Simulation summary

* SrPd2Cd [Pnma]: r²SCAN calculated E_g 0.00 eV
* Mg3MnO4 [Pm-3m]: r2SCAN+rVV10 calculated E_g 2.15 eV
* GdNi2Si [Cmcm]: r²SCAN calculated E_g 0.00 eV
* FeInO5Sr2 [Ima2]: HSE06 calculated E_g 3.28 eV
* BaGa2Rh2 [I4/mmm]: r²SCAN calculated E_g 0.00 eV
* PbO [P213]: HSE06 calculated E_g 3.07 eV [measured: PbO (α-PbO litharge, tetragonal, P4/nmm): band gap = 1.92 eV]
* Be3Ni6W2 [I4/mmm]: r²SCAN calculated E_g 0.00 eV
* BiCd2O6V [Cmc21]: HSE06 calculated E_g 3.55 eV [measured: band gap = 2.78 eV (powder, 295 K, diffuse reflectance)]
* Hf6IrPt2 [I4/mmm]: r²SCAN calculated E_g 0.00 eV
* LiLuPt2 [Fm-3m]: PBE calculated E_g 0.00 eV
* AgYMgTe3 [R3m]: HSE06 calculated E_g 1.94 eV
* AgGa5Te8 [P-42m]: r2SCAN+rVV10 calculated E_g 0.59 eV
* K2SrPb [P63/mmc]: HSE06 calculated E_g 0.00 eV
* Ca4LiMnO12Os2 [P21/c]: r2SCAN+U calculated E_g 0.28 eV
* CsH3Pb [Pm-3m]: HSE06 with spin-orbit coupling calculated E_g 0.20 eV
* BaHgPb [P63/mmc]: PBEsol calculated E_g 0.00 eV
* AsGeH [P213]: DD-RSH-CAM with spin-orbit coupling calculated E_g 2.54 eV
* alpha-NaFeO2-type SrHfN2 [R-3m]: HSE06 calculated E_g 1.17 eV
* CdF6HgSr [P-6]: HSE06 calculated E_g 4.66 eV
* wurtz-stannite copper zinc silicon sulfide: DD-r2SCANH with spin-orbit coupling calculated E_g 2.90 eV [measured: band gap = 2.97 eV (wurtz-stannite, 300 K, indirect)]
* Cs2TeF6 [P3m1]: HSE06 calculated E_g 5.78 eV
* BaO2Pb [Cc]: an optimally tuned hybrid with spin-orbit coupling calculated E_g 2.91 eV
* Sr4OsO6Cl [P-1]: r2SCAN+rVV10 calculated E_g 1.50 eV
* GeIrNb [Pnma]: r²SCAN calculated E_g 0.00 eV
* BaGa2Te4 [I422]: r2SCAN+rVV10 calculated E_g 0.76 eV
* (NH4)2B4O7·2H2O [Fdd2]: HSE06 calculated E_g 6.41 eV
* vacancy-ordered double perovskite rubidium hexachlorostannate: HSEsol calculated E_g 3.97 eV [measured: optical gap = 4.42 eV (powder, diffuse reflectance)]
* Ni3O12Sm4W [P-1]: HSE06 (remark: 4f levels left out) calculated E_g 3.06 eV
* GdPtSi2 [Cmcm]: r²SCAN calculated E_g 0.00 eV
* Ba2Ge2IrLi [P21]: PBE calculated E_g 0.00 eV
* AlH2Ti7 [Fm-3m]: r²SCAN calculated E_g 0.00 eV
* GeNi5Si2Y [Cmcm]: r²SCAN calculated E_g 0.00 eV